DFT results

* La2MgZnN in P4/mmm, at 3 GPa: GGA-PBEsol atomic volume 21.1 Å^3/atom
* ordered Sr0.5Ca0.5O2 in C2, No. 5, under biaxial strain of +3% in the (001) plane: DFT-LDA atomic volume 13.5 Å^3/atom
* Zr6Ga2FeN3 in C2/m: r²SCAN atomic volume 16.0 Å^3/atom
* RuRb2O2Cl4 in I4/mmm, No. 139: AM05 atomic volume 26.7 Å^3/atom
* In2NAs in P3m1, -3% biaxial strain in the (10-10) plane: GGA-PBEsol atomic volume 20.7 Å^3/atom
* AlMoPt6 in P4/mmm: PET-OMAD-S (machine-learned potential) atomic volume 14.8 Å^3/atom
* Zr2As in I4/mmm, +1% uniaxial strain along [001]: PET-OMAD-S (machine-learned potential) atomic volume 19.3 Å^3/atom
* Mg3BaTe4 in P4/mmm, No. 123: r²SCAN+D4 atomic volume 31.3 Å^3/atom
* Hg3K3Rb3TeSe2 in Imm2, No. 44: r²SCAN atomic volume 34.8 Å^3/atom
* GaCd2NaS4 in I-42m, No. 121: r²SCAN+D3(BJ) atomic volume 23.8 Å^3/atom
* Cd2MgTe3 in Cmc21, No. 36: TM atomic volume 34.0 Å^3/atom
* In4BP2As3 in R3m, No. 160: GGA-PBEsol atomic volume 24.2 Å^3/atom
* Au2CuAsS4 in I-42m, No. 121: MACE-MPA-0 (machine-learned potential) atomic volume 21.4 Å^3/atom
* ordered Hf0.5Zr0.5SeTe in C2/m, No. 12, under biaxial strain of -0.8% in the (100) plane: r²SCAN+D3(BJ) atomic volume 28.2 Å^3/atom
* BaZnGa2Al in I-4m2: HSE03+SOC atomic volume 22.5 Å^3/atom
* orthorhombic Sb2Se3: r²SCAN+D3(BJ) atomic volume 27.7 Å^3/atom [observed: volume = 27.09 Å³/atom (diffraction)]